DFT results

When Ni2Mo3O8 in P63mc (+2% biaxial strain in the (0001) plane) is calculated with DFT (r2SCAN) (remark: doubtful: this method may have relaxed the cell to another structure than the given one), the atomic volume is 11 A^3/atom.
We ran optB88-vdW on AgIn2AsS2 in I-4m2 and found that its atomic volume is 27 A^3/atom.
When γ′-TiCo₃ (+0.75% uniaxial strain along [111]) is calculated with EAM (force field), the atomic volume is 13 A^3/atom. As measured, unstrained TiCo3 (Pm-3m) has a volume of 11.38 Å³/atom (diffraction).
When monoclinic KSnH in P2₁/m, No. 11 is calculated with vdW-DF, the atomic volume is 30 A^3/atom.
We ran SevenNet-0 (machine-learned potential) on trigonal Li₂TeF₆ in P3̄1m, No. 162 (P-31m order with 67% unlike pairs) and found that its atomic volume is 12 A^3/atom.
When orthorhombic CsRbAgBi in Amm2, No. 38 is calculated with hybrid DFT (HSE06), the atomic volume is 43 A^3/atom.
We ran DFT (PBEsol) on MoCr4Al in F-43m (-0.75% uniaxial strain along [110]) and found that its atomic volume is 12 A^3/atom.
We ran DFT (r2SCAN) on tetragonal Zr₃Au₅ in P4/mmm, No. 123 and found that its atomic volume is 19 A^3/atom.
We ran PET-OMAD-S (machine-learned potential) on monoclinic ordered LuSc₁.₅Ga₀.₅N₃ in Pm, No. 6 and found that its atomic volume is 11 A^3/atom.
We ran MACE-MPA-0 (machine-learned potential) on orthorhombic ordered Ga₀.₆₂₅Al₀.₃₇₅P in Amm2, No. 38 and found that its atomic volume is 21 A^3/atom.
We ran DFT (PBEsol) on hexagonal bismuth(III) fluoride (BiF₃) in P6₃/mmc, No. 194 (at 5 GPa) and found that its atomic volume is 12 A^3/atom. Experiment gives BiF3 (Fm-3m) at ambient pressure a volume of 12.10 Å³/atom (295 K, diffraction).
We ran PET-OMat-S (machine-learned potential) on tetragonal ordered Ta₀.₅Nb₀.₅Au₃Zn₂ in P4/mmm, No. 123 (at 10 GPa) and found that its atomic volume is 16 A^3/atom.
We ran DFT (r2SCAN) on orthorhombic ordered Ba₀.₅Sr₀.₅Sn₂O₃ in Amm2, No. 38 and found that its atomic volume is 20 A^3/atom.
We ran PET-OMat-S (machine-learned potential) on orthorhombic LaAuSnS₃ in Cmcm, No. 63 and found that its atomic volume is 27 A^3/atom.
We ran DFT (r2SCAN) on trigonal Sr₆IrO in P3̄1m, No. 162 and found that its atomic volume is 40 A^3/atom.
We ran rMS-RPBEl on tetragonal V₂MoGe₂ in P4/mbm, No. 127 and found that its atomic volume is 14 A^3/atom.
When monoclinic ordered Hf₀.₅Zr₀.₅S₀.₅Te₀.₅Se in Pm, No. 6 is calculated with rev-vdW-DF2, the atomic volume is 26 A^3/atom.
When L12 TiPd₃ in Pm3̄m, No. 221 is calculated with rVV10, the atomic volume is 15 A^3/atom. As measured, it has a volume of 13.94 Å³/atom (diffraction).
When trigonal CsSrBiBr₆ in P3̄1c, No. 163 is calculated with PET-MAD-S 1.6 (machine-learned potential), the atomic volume is 45 A^3/atom.
We ran DFT (PBEsol) on La3In2Ga in P-3m1 and found that its atomic volume is 28 A^3/atom.
When cubic CsPbBr3 in Pm-3m is calculated with hybrid DFT (HSE06), the atomic volume is 42 A^3/atom. Measurements on it find a volume of 40.45 Å³/atom (diffraction).
When cubic krypton (Kr) in Im3̄m, No. 229 (at 4 GPa) is calculated with PET-MAD-S 1.6+D3(BJ) (machine-learned potential), the atomic volume is 32 A^3/atom.
We ran DFT (PBEsol) on trigonal PdNi₃Au₃In₃ in P3m1, No. 156 (-0.8% biaxial strain in the (0001) plane) and found that its atomic volume is 17 A^3/atom.
We ran OFR2 on monoclinic chromium diarsenide (CrAs₂) in C2/m, No. 12 and found that its atomic volume is 15 A^3/atom.